Computed values

ZnRh3Cr2 (P4/mmm, tetragonal), (110) surface, 8.5 Å thick film; HSE06; computed bandgap 0.00 eV
OsHBrCl5 (Cm); r²SCAN+D3(BJ); computed bandgap 0.73 eV
ZnCd2SeTe2 (Cmc2_1, orthorhombic), (010) surface, 3.8 Å thick film; HSE06; computed bandgap 2.70 eV
K2RbP (Fm-3m, cubic), (110) surface, 14.0 Å thick film; HISS; computed bandgap 0.90 eV
Hf2S3 (C2/m, monoclinic), (010) surface, 21.2 Å thick film; HSE06; computed bandgap 0.00 eV
AsSeCl (P6_3mc, hexagonal), isolated sheet, 1L; HSE06+D3(BJ); computed bandgap 2.15 eV
Cu2BaTe2 (Pnma, orthorhombic); HSEsol; computed bandgap 1.34 eV
Zr6N2O (Pnnm), (001) surface, 4.9 Å film; HSE06; computed bandgap 0.00 eV
Mg2InBi (Pmmn), (100) surface, 10.6 Å film; HSE06; computed bandgap 0.00 eV
AlIn2N3 (I-4m2, tetragonal), (100) surface, 10.1 Å thick film; HSE06; computed bandgap 1.63 eV
MoV3 (Cmcm, orthorhombic), (001) surface, 4.3 Å thick film; HSE06; computed bandgap 0.00 eV
ordered KHgAs0.5Sb0.5 (P3m1, trigonal), (11-20) surface, 9.3 Å thick film; PBEsol+D3(BJ); computed bandgap 0.82 eV
Pt2NiZr5 (P-4m2, tetragonal); SCAN; computed bandgap 0.00 eV
Al3Ag (Pmmn, orthorhombic), (100) surface, 7.3 Å thick film; OFR2; computed bandgap 0.00 eV
In2Mg6N (Fm-3m, cubic), (111) surface, 15.3 Å thick film; LDA; computed bandgap 0.00 eV
cubic germanium telluride (Fm-3m, cubic); HSE06; computed bandgap 0.45 eV [expt.: GeTe (amorphous): optical gap 0.52 eV (298 K, photon energy where absorption coefficient is 100 cm-1)]
InAgPd2Sc4 (C2/m, monoclinic); HSE06; computed bandgap 0.00 eV
TiTa3C4 (R-3m, rhombohedral), (11-20) surface, 6.2 Å thick film; HSE06; computed bandgap 0.00 eV
ordered Ga2Si0.5Ge0.5Se (I-4, tetragonal); vdW-DF3-opt1; computed bandgap 0.58 eV
InAu2Sb (R-3m), (11-20) surface, 8.3 Å film; HSE06; computed bandgap 0.00 eV
CuNiLaSi2 (P4/nmm, tetragonal), (100) surface, 4.1 Å thick film; r2SCAN; computed bandgap 0.00 eV
Zr6GeSb2 (P-62m, hexagonal), (10-10) surface, 13.0 Å thick film; r²SCAN+SOC; computed bandgap 0.00 eV
Bi2Te2Se (P2_1/m, monoclinic), (010) surface, 10.8 Å thick film; HSE06 (remark: doubtful: the cell's symmetry or starting geometry may have kept it from a lower structure); computed bandgap 0.71 eV [expt.: bulk Bi2Te2Se (kawazulite, rhombohedral tetradymite-type, R-3m): band gap 0.3 eV (single crystal, 295 K, infrared reflectance with Kramers-Kronig analysis)]
ordered Cs0.5Na1.5LaRuO6 (P-4m2, tetragonal); r2SCAN; computed bandgap 0.00 eV
Co6ZrSi6 (P6/mmm, hexagonal), (10-11) surface, 3.7 Å thick film; PBEsol; computed bandgap 0.00 eV
Al3CuCo2 (P4/mmm, tetragonal), (110) surface, 4.0 Å thick film; r2SCAN; computed bandgap 0.00 eV
potassium lanthanum sulfide (R-3m, rhombohedral), (11-20) surface, 10.6 Å thick film; r²SCAN+D3(BJ)-ATM; computed bandgap 2.54 eV [expt.: KLaS2 (R-3m): band gap 3.82 eV (doped, band edge in photoluminescence excitation)]
GaBP2 (P3m1), (11-20) surface, 3.5 Å film; PBEsol; computed bandgap 1.38 eV
SnCdO2 (P2_1/m, monoclinic); r2SCAN; computed bandgap 1.15 eV
IrBaO4 (C2/c, monoclinic); HSE06; computed bandgap 1.63 eV
PtMo4Ta5 (P4/mmm, tetragonal), (101) surface, 6.3 Å thick film; HSE06; computed bandgap 0.00 eV
Y3Pt (Pnma), (100) surface, 10.5 Å film; HSE06; computed bandgap 0.00 eV